Simulation summary

Compound & Space group & Case & Theory & Result & experiment \\
\hline
NbWSe3Te & P3m1 & - & DFT-LDA & density of states within about 0.2 eV of the Fermi level 0.694 states/eV per atom & - \\
cubic Cr4ZnCuO8 & F-43m & - & PBE+U & largest spin moment on one atom 2.950 μB & - \\
Bi2Se3 & - & sheet & revTPSS & electron affinity 5.0 eV & - \\
rhombohedral K2ClBr & R-3m & -1% (0001) biaxial strain & r2SCAN+rVV10 & volume 32 Å³ per atom & - \\
orthorhombic HgCd3Se4 & Cmmm & - & GGA-PBEsol & energy of formation -0.4 eV per atom & - \\
orthorhombic GeTiO4 & Cmmm & constrained to the GeSiO4 lattice & r2SCAN meta-GGA & mean electron mass 0.74 electron masses & - \\
tetragonal ZrGeN2 & P4/mmm & - & GGA-PBEsol & elastic Debye temperature 509.5 K & - \\
rhombohedral Cu3ScSe3 & R-3 & at 15 GPa & HSEsol & computed smallest direct gap 1.752 eV & - \\
PtPb2 & P31m & - & SevenNet-0 (machine-learned potential) & volume 27 Å³ per atom & - \\
rhombohedral HgCdS2 & R3m & uniaxial strain ε = +1% along [11-20] & WC & lowest optical phonon at the zone centre (negative if imaginary) 30.78 cm⁻¹ & - \\
purple plague (Al2Au) & Fm-3m & - & GGA-PBE & density of states within about 0.2 eV of the Fermi level 0.294 states/eV per atom; mean Fermi velocity 11.25 10⁵ m/s & - \\
wurtzite InN & P63mc & uniaxial strain ε = +1.6% along [0001] & SevenNet-0 (machine-learned potential) & volume 16 Å³ per atom & unstrained InN (P63mc): volume = 15.39 Å³/atom (diffraction) \\